AgAl3Cu2 in P2/m, under +2.25% shear between [100] and [010] by r2SCAN+D4 → density of states within about 0.2 eV of the Fermi level 0.292 states/eV per atom
ZrSiC2 in P63mc by PBEsol → mean electron effective mass 0.21 m_e
CuCrPbO4 in C2/m by PBE+U → volume 14.1 Å³/atom
C2SiTi3 MAX phase by PBEsol → lattice constant a 3.043 Å, lattice constant c 17.59 Å, density 4.608 g/cm³, mean distance to the nearest neighbour 2.191 Å, shortest distance from Ti to its first shell of neighbours 2.074 Å, longest distance from Ti to its first shell of neighbours 2.167 Å; vs lab value: a = 3.067, c = 17.672 Å (312 MAX phase, hexagonal, 300 K, powder XRD), density 4.52 g/cm³ (theoretical density from lattice parameters)
hcp Au in P63/mmc, -1.6% biaxial strain in the (11-20) plane by LDA → density of states within about 0.2 eV of the Fermi level 0.321 states/eV per atom, mean Fermi velocity 11.91 10⁵ m/s
AlInO3 in P6_3/mmc, at a pressure of 6 GPa by HSE06@PBE → calculated band gap 3.98 eV
S2Se2TaW in P3m1, -1.2% biaxial strain parallel to (0001) by PBE+D3(BJ) → density of states within about 0.2 eV of the Fermi level 0.434 states/eV per atom, energy relative to the unstrained cell 4.568 meV/atom, mean in-plane stress, positive in tension -3.097 GPa
HgCdSe2 in P3m1, on the lattice of HgZnSe2 by PET-OMat-S (machine-learned potential) → bulk modulus 72 GPa
Mn2AlC2 in Cmmm, on the lattice of Mn2AlB2 by PBEsol → net magnetic moment 0.55 μB/atom
C2GaInY6 in Fm-3m, in the unit cell of Y6AlGaC2 by PBEsol → bulk modulus 86 GPa
AuInO in P-42m, at a pressure of 2 GPa by PBEsol → lattice constant a 4.992 Å, lattice constant c 9.204 Å, density 9.492 g/cm³, mean distance to the nearest neighbour 2.076 Å, shortest distance from O to its first shell of neighbours 2.002 Å, longest distance from O to its first shell of neighbours 2.173 Å
GeHfO4 in Pmmn by MACE-MPA-0 (machine-learned potential) (remark: doubtful: it relaxed to a cell whose proportions differ from the given one's by over 8%) → lowest optical phonon at the zone centre (negative if imaginary) -113.5 cm⁻¹